DFT results

crystal, space group, system, theory, remark, volume [Å³/atom], experiment
ordered Mg0.2Zn0.8O, R3m, +2% isotropic strain within the (10-10) plane, PBEsol, -, 12.1, -
FeCo6Pt, P4/mmm, +1.5% isotropic strain within the (110) plane, PET-OMat-S (machine-learned potential), -, 11.9, -
Zr3Co3Ge2Si, P-6, -, RPBE, doubtful, 15.7, -
LaInBi, I4_1md, -, PBE, -, 33.3, -
BaWO4, Cmcm, -, r2SCAN, -, 14.2, -
TlTaO4, Cmc2_1, -0.8% isotropic strain within the (001) plane, PBE, -, 14.1, -
Cu6GaSn, Pmm2, -, PET-OMAD-S (machine-learned potential), -, 12.9, -
TaGeSi, I4mm, under uniaxial strain of +1% in the [110] direction, PBE, -, 15.8, -
Cd2HgSTe2, Imm2, under uniaxial strain of +0.8% in the [001] direction, PBEsol, -, 31.1, -
Pt5Ni3, Cmm2, -1% isotropic strain within the (100) plane, PBE, -, 13.9, -
alpha-gallium sesquioxide, -, under uniaxial strain of -1.2% in the [0001] direction, GFN1-xTB (tight binding), -, 10.4, "unstrained Ga2O3 (C2/m): volume = 10.44 Å³/atom (273 K, diffraction)"
Zr3GeO8, I-42m, +2% uniaxial strain along [110], PET-MAD-S 1.6 (machine-learned potential), -, 11.1, unstrained Zr3GeO8 (I-42m): volume = 10.91 Å³/atom (diffraction)
ordered Sn0.25Si0.75, P3m1, -, PET-MAD-S 1.6 (machine-learned potential), -, 23.6, -
Ni4P3S5, R3, -, MACE-MPA-0 (machine-learned potential), -, 14.6, -
Si6C5Ge, Cm, under uniaxial strain of +1.6% in the [001] direction, PBEsol, -, 11.7, -
MnFeAlSb, P2_1, under uniaxial strain of -3% in the [001] direction, SevenNet-0 (machine-learned potential), -, 14.5, -